Simulation summary

We ran PBE+D3 on a (100)-oriented surface of Mg2SnSiN4 (#82) (film thickness 4.7 Å) and found that its E_vac − E_VBM is 4.2 eV. We ran r2SCAN on a (010)-oriented surface of tin(II) sulfide (#62) (film thickness 8.0 Å) and found that its E_vac − E_VBM is 5.3 eV. In experiments on SnS (Pnma), the ionisation energy is 4.71 eV (single crystal, 300 K, XPS). When a (010)-oriented surface of orthorhombic barium chloride (film thickness 9.3 Å) is calculated with PBE0@PBE, the E_vac − E_VBM is 8.1 eV. When a sheet of 2H-WSSe (P63mc) (3 layers) is calculated with LDA (remark: doubtful), the E_vac − E_VBM is 5.9 eV. When a (100)-oriented surface of Al3P2As (#44) (film thickness 3.9 Å) is calculated with HSE06, the E_vac − E_VBM is 6.4 eV. We ran PBE+D3 on a (100)-oriented surface of GaAl4As5 (#82) (film thickness 4.5 Å) and found that its E_vac − E_VBM is 4.6 eV. We ran PBE+D4 on a (11-20)-oriented surface of indium(III) nitride (film thickness 7.1 Å) and found that its E_vac − E_VBM is 5.3 eV. We ran PBE on the (110) surface of zinc-blende GaSb (F-43m) (8.8 Å film) and found that its E_vac − E_VBM is 4.6 eV. When it is measured, the ionisation energy is 4.76 eV (single crystal, (110) face, photoelectric threshold). We ran PBE0@PBE on a (010)-oriented surface of In2AlGaP4 (#8) (film thickness 8.1 Å) and found that its E_vac − E_VBM is 6.2 eV. When a sheet of hexagonal GaTe (P63/mmc) (4 layers) is calculated with PBE+D3(BJ), the E_vac − E_VBM is 4.6 eV. Experiment gives GaTe (C2/m) an ionisation energy of 4.95 eV. When a (001)-oriented surface of Ba2ZnO3 (#15) (film thickness 6.2 Å) is calculated with LDA, the E_vac − E_VBM is 3.7 eV. When a (110)-oriented surface of HfSnS4 (#74) (film thickness 10.4 Å) is calculated with PBE0@PBE, the E_vac − E_VBM is 7.2 eV. We ran HSE06 on a (010)-oriented surface of MgZnO2 (#12) (film thickness 4.5 Å) (remark: doubtful: the step to a band edge, which was taken from another method's bands, may not hold here) and found that its E_vac − E_VBM is 5.2 eV. We ran HSEsol on a two-dimensional crystal of WSeTe (#186) (2-layer-thick film) (remark: doubtful) and found that its E_vac − E_VBM is 4.4 eV. When a (010)-oriented surface of InGaS3 (#8) (film thickness 5.8 Å) is calculated with PBE, the E_vac − E_VBM is 6.2 eV. We ran PBE on a (100)-oriented surface of Cs5ClBr4 (#87) (film thickness 16.9 Å) and found that its E_vac − E_VBM is 5.2 eV. When a two-dimensional crystal of Ge2Sb2Se5 (#164) (number of layers: 1) is calculated with rev-vdW-DF2, the E_vac − E_VBM is 5.5 eV. When a (100)-oriented surface of Zn3O2S (#44) (film thickness 6.9 Å) is calculated with HSE06@PBE, the E_vac − E_VBM is 7.3 eV. We ran PBE+D3(BJ) on the (110) surface of rock-salt CaO (Fm-3m) (3.4 Å film) and found that its E_vac − E_VBM is 3.8 eV. We ran LDA on a sheet of alpha-GeSe (Pnma) (2 layers) and found that its E_vac − E_VBM is 4.8 eV. As measured, GeSe (orthorhombic layered, Pnma) has an ionisation energy of 5.48 eV (XPS). We ran HSE06@PBE on the (010) surface of AlGa3As4 (Cm) (6.0 Å film) and found that its E_vac − E_VBM is 5.7 eV. When a (10-10)-oriented surface of wurtzite silicon carbide (hydrogen-terminated film, 10.7 Å thick) is calculated with LDA, the E_vac − E_VBM is 4.9 eV. We ran PBEsol on a (010)-oriented surface of Al5PAs3Sb (#44) (film thickness 4.1 Å) and found that its E_vac − E_VBM is 5.1 eV. We ran PBE on a sheet of Bi3SbTe4Se2 (remark: doubtful) and found that its E_vac − E_VBM is 5.3 eV. When a two-dimensional crystal of MnP2SnSe6 is calculated with HSE06, the E_vac − E_VBM is 5.5 eV. We ran PBE+D3(BJ) on a (010)-oriented surface of LiC (#71) (film thickness 12.1 Å) and found that its E_vac − E_VBM is 6.2 eV. When a (10-10)-oriented surface of cinnabar (mercuric sulfide) (#154) (film thickness 11.9 Å) is calculated with LDA, the E_vac − E_VBM is 6.1 eV. When HgS (phase not stated) is measured, the ionisation energy is 5.9 eV (photoelectric threshold). When the (010) surface of Si2P2O (Cmc21) (9.5 Å film) is calculated with PBE, the E_vac − E_VBM is 5.2 eV. We ran PBEsol on a (11-20)-oriented surface of AlGaN2 (#156) (film thickness 4.7 Å) and found that its E_vac − E_VBM is 5.5 eV. When a sheet of Al3GaSe4 is calculated with HSE06 (remark: doubtful), the E_vac − E_VBM is 6.2 eV. When a (010)-oriented surface of auric oxide (#43) (film thickness 13.0 Å) is calculated with PW91, the E_vac − E_VBM is 6.5 eV. When a (11-20)-oriented surface of In2Ga2AlP5 (#160) (film thickness 4.0 Å) is calculated with PBE, the E_vac − E_VBM is 5.6 eV.